Calculated properties

stannite CZTS / MACE-MPA-0 (machine-learned potential) / cell volume per atom 20.4 Å^3/atom [experiment: Cu2ZnSnS4 (I-4): volume = 20.02 Å³/atom (293 K, diffraction)]
CdSnO3 (space group Pnma), +0.75% uniaxial strain along [010] / PBE / cell volume per atom 12.7 Å^3/atom